First-principles data

Zr₆TiN₆H₂ [R3m, No. 160]
functional: isotropic Eliashberg theory in r²SCAN
superconducting T_c within the isotropic approximation to Eliashberg theory: 5.4 K

CsNiO₂ [P1̄, No. 2], temperature: 300, mass of: Cs, mass: 39.0
functional: Boltzmann equation in r²SCAN+U, with Cs's mass set to 39
mean relative phonon linewidth at 300 K (BTE, r2SCAN+U, one element's mass changed): 2.30 %
relative coherence contribution to the lattice thermal conductivity at 300 K (BTE, r2SCAN+U, mass of one element modified): 22.29 %
proportion of heat-carrying phonon scattering caused by 4-phonon interactions at 300 K (Peierls-Boltzmann equation, r2SCAN with a Hubbard U correction, one element assigned a different mass): 8.0 %
mean free path above which phonons carry half of the heat at 300 K (Boltzmann transport equation, r²SCAN+U, altered mass for one element): 9.0 nm

Rb₄Pt₃S₅ [Fmmm, No. 69]
functional: HSE
calculated E_g (direct): 2.03 eV

Tl2AgInSb2Te2Se4 [P-3m1]
functional: HSE
calculated E_g (direct): 0.66 eV

HgCdTe₂ [I4̄2d, No. 122]
functional: r²SCAN
volume: 35.3 Å³ per atom

CaAgO₂ [Cmce, No. 64]
functional: r²SCAN
bulk elastic modulus: 101 GPa

Ba₃Al₂Sb₄ [Pnma, No. 62], temperature: 900
functional: a constant relaxation time in r²SCAN with spin-orbit coupling
thermopower of the undoped material at 900 K: 225 μV/K

CsSmSiS4 [P212121]
functional: HSEsol
ρ: 3.89 g/cc
signed distance to the hull of all other phases (positive above): -51 meV per atom
measured: CsSmSiS4 (orthorhombic): density 3.814 g/cm³ (single crystal, X-ray density)

yttrium titanium tantalum oxide [Cm, No. 8]
functional: r²SCANh
net magnetic moment μ: 0.00 μ_B/atom

Ba₂SrAu₂Al₂O₅ [I2₁2₁2₁, No. 24]
functional: G0W0 with spin-orbit coupling
calculated electronic band gap: 3.06 eV

layered LiRhO₂ [R3̄m, No. 166]
functional: r²SCAN
formation energy from the elements: -1.43 eV per atom

Cs₂RbInBiAs [Ima2, No. 46], temperature: 300
functional: r²SCAN+rVV10
κ_L along c at 300 K (r2SCAN-BTE): 0.32 W m⁻¹ K⁻¹

NiZnAl₄ [P4/mmm, No. 123]
functional: r²SCAN
volume: 14.4 Å³ per atom

Y₂Pt₂O₇ [Pnma, No. 62]
functional: HSE
volume: 11.9 Å³ per atom

(100) manganese aluminum germanide surface [Imm2, No. 44]
functional: r²SCAN
surface energy: 1.14 J/m2

Ga₈Sn₂O₁₅ [C2/c, No. 15]
functional: r²SCAN
ρ: 6.56 g/cc
signed distance to the hull of all other phases (positive above): 177 meV per atom
cohesive energy: 4.70 eV per atom
electronic DOS g(E_F): 0.18 per eV per atom

γ-Bi₂MoO₆
functional: r²SCANh
calculated electronic band gap: 3.17 eV
measured: band gap 2.74 eV (orthorhombic, powder, UV-vis diffuse reflectance)

beryllium orthosilicate [I4̄2d, No. 122]
functional: r²SCAN
volume: 8.1 Å³ per atom
measured: Be2SiO4 (R-3): volume 8.82 Å³/atom (diffraction)

scandium oxide bromide [I4/m, No. 87]
functional: r²SCAN+rVV10
ρ: 4.02 g/cc
cohesive energy: 5.86 eV per atom

CsGaSnTe4 [P4/n], temperature: 300
functional: Boltzmann equation in r²SCAN+rVV10
average lattice thermal conductivity at 300 K (r2SCAN+rVV10): 0.63 W m⁻¹ K⁻¹
lattice contribution to the thermal conductivity along the least conducting axis at 300 K, calculated by solving the BTE with the r²SCAN functional: 0.40 W m⁻¹ K⁻¹
κ_ph anisotropy ratio (max/min, 300 K, r2SCAN-BTE): 2.70
mean phonon Γ/ω at 300 K (r2SCAN BTE): 4.47 %
off-diagonal share of the lattice thermal conductivity at 300 K from r2SCAN Boltzmann transport: 16.07 %

TiVB2 [Amm2]
functional: GGA-PBEsol
shear modulus of elasticity: 213 GPa
E: 498 GPa

CsHf₃SnBi₄ [P6/mmm, No. 191]
functional: r²SCAN
net magnetic moment μ: 0.00 μ_B/atom

(110) Ca₅Hg₆O₁₁ surface [Cmcm, No. 63]
functional: r²SCAN
surface energy: 0.73 J/m2

(221) TaZn₃ surface [Pm3̄m, No. 221]
functional: r²SCAN
surface energy: 2.30 J/m2